Simulation summary

Formula  Space group  Theory  Remark  Formation energy [eV per atom]  experiment
ZnSnF6  P312  RPA@r²SCAN  -  -2.61  -
CaAg2  Imma  HSE  doubtful: it includes the strain energy of another functional's geometry  -0.25  formation enthalpy = -72 kJ/mol (by solution calorimetry)
MoZrN2  No. 149  r²SCAN-L  -  -1.01  -
InIr2Hf  No. 139  BLYP  -  -0.64  -
Al3InZn  No. 8  HSE  -  0.11  -
Rh5Pt  Cmmm  WC  doubtful: it includes the strain energy of another functional's geometry  -0.01  -
Bi2HgMgLi2  No. 115  SCAN  doubtful: it includes the strain energy of another functional's geometry  -0.36  -
Al2In4As3Sb3  No. 156  rev-vdW-DF2  -  -0.16  -
AgY2Cd  No. 225  PET-OMAD-S (machine-learned potential)  -  -0.35  -
AsGaO2S  No. 99  RPA@r²SCAN  -  -1.11  -
Ca2PSb2  No. 71  r²SCAN+SOC  -  -0.83  -
SnLaN  No. 129  GAM  -  -0.37  -
SnB2Se4  No. 97  DFT-LDA  -  -0.17  -
Ga2NiCuCa  No. 119  r²SCAN+rVV10  -  -0.37  -
In3TiRh4  P4/mmm  r²SCAN  -  -0.64  -
CoRhV6  No. 200  r²SCAN  -  -0.26  -